[DFT-PBEsol] ZrGeO4 (Cmmm) (remark: without LO-TO splitting): highest zone-center phonon = 781 cm⁻¹; vs expt.: ZrGeO4 (I41/a): highest zone-centre phonon = 802 cm⁻¹ (powder, Raman spectroscopy)
[hybrid DFT (HSE06)] D022 VNi₃ (remark: without LO-TO splitting): highest zone-center phonon = 286 cm⁻¹
[DFT (r2SCAN)] double perovskite NaLa₂TaO₆, (010) biaxial strain, ε = -2.4% (remark: without LO-TO splitting): highest zone-center phonon = 747 cm⁻¹
[PET-OMat-S (machine-learned potential)] CaPbSe₂ (R3̄m, no. 166) (remark: without LO-TO splitting): highest zone-center phonon = 188 cm⁻¹
[DFT (r2SCAN)] Al₃P₂As (P4̄m2, no. 115), at 4 gigapascals (remark: without LO-TO splitting): highest zone-center phonon = 495 cm⁻¹
[PET-MAD-S 1.6 (machine-learned potential)] lanthanum tantalate (LaTaO₄) (Cmc2₁, no. 36), (100) biaxial strain, ε = -3% (remark: without LO-TO splitting): highest zone-center phonon = 836 cm⁻¹; vs expt.: unstrained LaTaO4 (P21/c): highest zone-centre phonon = 832 cm⁻¹ (polycrystal, 97.5% dense, infrared reflectivity fit)
[DFT (r2SCAN)] L21-TiNi₂Al (remark: without LO-TO splitting): highest zone-center phonon = 331 cm⁻¹
[DFT-PBEsol] Mg₃HgS₄ (P4̄3m, no. 215), (110) biaxial strain, ε = +1% (remark: without LO-TO splitting): highest zone-center phonon = 339 cm⁻¹
[DFT-PBEsol] Ag₃ZnIn₂ (P4/mmm, no. 123) (remark: without LO-TO splitting): highest zone-center phonon = 153 cm⁻¹
[rVV10] In₃AlS₆ (Cm, no. 8) (remark: without LO-TO splitting): highest zone-center phonon = 509 cm⁻¹
[PET-MAD-S 1.6 (machine-learned potential)] SrAu₂GaSn (I4̄m2, no. 119) (remark: without LO-TO splitting): highest zone-center phonon = 155 cm⁻¹
[GFN1-xTB (tight binding)] Be₅STe₄ (R3m, no. 160) (remark: without LO-TO splitting): highest zone-center phonon = 664 cm⁻¹
[hybrid DFT (HSE06)] Ru₃Cu (Pmmm, no. 47) (remark: without LO-TO splitting): highest zone-center phonon = 261 cm⁻¹
[rVV10] ZrTiBr₈ (P2, no. 3) (remark: without LO-TO splitting): highest zone-center phonon = 323 cm⁻¹
[DFT-PBEsol] TaWCu2 (Pm) (remark: without LO-TO splitting): highest zone-center phonon = 261 cm⁻¹
[DFT-PBEsol] Ca₃SeO₆ (R3̄, no. 148) (remark: without LO-TO splitting): highest zone-center phonon = 716 cm⁻¹
[DFT-PBEsol] V₃In (Pm3̄n, no. 223) (remark: without LO-TO splitting): highest zone-center phonon = 251 cm⁻¹
[DFT-PBEsol] Ta₃MoSi₂ (Cmmm, no. 65) (remark: without LO-TO splitting): highest zone-center phonon = 352 cm⁻¹
[rVV10] TeAsCl (P6₃mc, no. 186), +1.2% axial strain in the [11̄00] direction (remark: without LO-TO splitting): highest zone-center phonon = 242 cm⁻¹
[DFT (r2SCAN)] CsGeSbCl₆ (P312, no. 149), keeping the CsGeSbBr₆ lattice (remark: without LO-TO splitting): highest zone-center phonon = 232 cm⁻¹
[rVV10] Nb₃SeTe₈ (C2/m, no. 12) (remark: without LO-TO splitting): highest zone-center phonon = 223 cm⁻¹
[DFT-PBEsol] niobium gallium carbide (Nb₂GaC) (R3m, no. 160) (remark: without LO-TO splitting): highest zone-center phonon = 653 cm⁻¹
[DFT (r2SCAN)] Sr2YAlAg2Se6 (Cm) (remark: without LO-TO splitting): highest zone-center phonon = 269 cm⁻¹
[hybrid DFT (HSE06)] W₆AlSi (Pm3̄, no. 200) (remark: without LO-TO splitting): highest zone-center phonon = 364 cm⁻¹
[optPBE-vdW] SrAl₂P₂ (P6₃/mmc, no. 194) (remark: without LO-TO splitting): highest zone-center phonon = 431 cm⁻¹
[DFT (r2SCAN)] Ca₃SiO (Imma, no. 74), -2.4% axial strain in the [010] direction (remark: without LO-TO splitting): highest zone-center phonon = 438 cm⁻¹
[hybrid DFT (HSE06)] VRu₂Ga (Fm3̄m, no. 225) (remark: without LO-TO splitting): highest zone-center phonon = 265 cm⁻¹
[DFT-PBEsol] NaGaAs (C2/m, no. 12), strained +2.25% in shear between [001] and [010] (remark: without LO-TO splitting): highest zone-center phonon = 261 cm⁻¹
[DFT (r2SCAN)] CrB-type YGe (Cmcm), +0.8% biaxial strain in the (001) plane (remark: without LO-TO splitting): highest zone-center phonon = 205 cm⁻¹
[DFT (r2SCAN)] Cu₃Sn (P6₃/mmc, no. 194), (0001) biaxial strain, ε = -2% (remark: without LO-TO splitting): highest zone-center phonon = 219 cm⁻¹
[hybrid DFT (HSE06)] VNbMoP₃ (R3, no. 146) (remark: without LO-TO splitting): highest zone-center phonon = 428 cm⁻¹
[MACE-MPA-0 (machine-learned potential)] PdPtNi₂GeSi (P4mm, no. 99), -0.8% axial strain in the [110] direction (remark: without LO-TO splitting): highest zone-center phonon = 392 cm⁻¹